C2H6ClCuN7 (P21/c): calculated and measured properties

Volume
- measured: 11.24 Å³/atom (293 K, diffraction)
- calculated, r2SCAN+rVV10: 10.33 Å³/atom